{"compound": "SiGeC2", "space_group": "P-6m2", "method": "HSE06 hybrid DFT", "computed minimum vertical band gap [eV]": 2.129}
{"compound": "Ba₅P₄", "space_group": "Pnma, orthorhombic", "system": "+1.6% uniaxial strain along [001]", "method": "DFT (PBEsol)", "lattice parameter along the a axis [Å]": 8.253, "b-axis length [Å]": 16.36, "c [Å]": 8.512, "mass density [g/cc]": 4.683, "average nearest-neighbor distance ⟨dNN⟩ [Å]": 2.982, "smallest first-neighbour distance of barium [Å]": 3.160, "observed": "Ba5P4 (Pnma): a = 8.33, b = 16.503, c = 8.405 Å (diffraction, on the paper's own axes)"}
{"compound": "CdF₄Zn", "space_group": "Cmmm, orthorhombic", "system": "-2% uniaxial strain along [100]", "method": "AM05", "energy difference ΔE with respect to the unstrained lattice [meV atom⁻¹]": 1.736, "stress along the uniaxial loading direction (positive for tension) [GPa]": -2.348}
{"compound": "GeO₈Si₂Sn", "space_group": "P2/m, monoclinic", "system": "+2% uniaxial strain along [010]", "method": "rigid-ion Morse (force field)", "energy difference ΔE with respect to the unstrained lattice [meV atom⁻¹]": 3.691, "stress along the uniaxial loading direction (positive for tension) [GPa]": 6.162}
{"compound": "N₃TaV₂", "space_group": "P6̄m2, hexagonal", "method": "RPBE", "remark": "doubtful", "density of electronic states g(E) within roughly 0.2 eV on either side of the Fermi level [states/eV per atom]": 0.123}
{"compound": "YAlO₃ (yttrium orthoaluminate)", "space_group": "R3̄c, rhombohedral", "method": "DFT (PBE)", "computed band-gap energy [eV]": 5.11}
{"compound": "Mg₆O₈Si", "space_group": "P6₃mc, hexagonal", "method": "DFT (PBEsol)", "mass density [g/cc]": 2.411, "average nearest-neighbor distance ⟨dNN⟩ [Å]": 1.830, "lattice parameter along the a axis [Å]": 6.740, "c [Å]": 10.57, "average distance from the Mg site to its 2 nearest neighbors [Å]": 1.967}
{"compound": "Mo₂NbRu", "space_group": "Fm3̄m, cubic", "method": "PET-OMat-S (machine-learned potential)", "ΔEf [eV atom⁻¹]": 0.10}
{"compound": "In₂S₃Sb₂SeTe₂", "system": "freestanding sheet, on the lattice of Bi2Sb2S3Te2Se", "method": "GLLB-SC", "electron effective mass [m_e]": 0.20}
{"compound": "Au₇In₃", "space_group": "C2, monoclinic", "method": "revTPSS", "computed band-gap energy [eV]": 0.00}
{"compound": "Ca2TiFeO6", "space_group": "P4/mmm", "method": "HSE06 hybrid DFT", "max. atomic spin moment ms [Bohr magnetons]": 3.350}
{"compound": "In2SeS", "space_group": "R3m", "method": "r2SCAN+rVV10", "electron effective mass [m_e]": 0.15}
{"compound": "wurtzite GaSb", "space_group": "P63mc", "method": "PBE+D3", "atomic volume [Å³ per atom]": 29.3}
{"compound": "SnO (stannous oxide)", "space_group": "Pmn2₁, orthorhombic", "system": "-0.5% biaxial strain in the (010) plane", "method": "PBE+D3(BJ)", "static dielectric constant κ": 15.4, "observed": "unstrained SnO (tP4, P4/nmm): static permittivity = 9.72"}
{"compound": "InPS₄", "space_group": "I4̄, tetragonal", "system": "-1% biaxial strain in the (001) plane", "method": "DFT-LDA", "atomic volume [Å³ per atom]": 22.3, "observed": "unstrained InPS4 (I-4): volume = 23.87 Å³/atom (diffraction)"}
{"compound": "BaO₆RuSrTi", "space_group": "P4₂/mmc, tetragonal", "method": "DFT (PBE)", "mass density [g/cc]": 6.194, "average nearest-neighbor distance ⟨dNN⟩ [Å]": 2.139, "lattice parameter along the a axis [Å]": 5.665, "c [Å]": 7.850}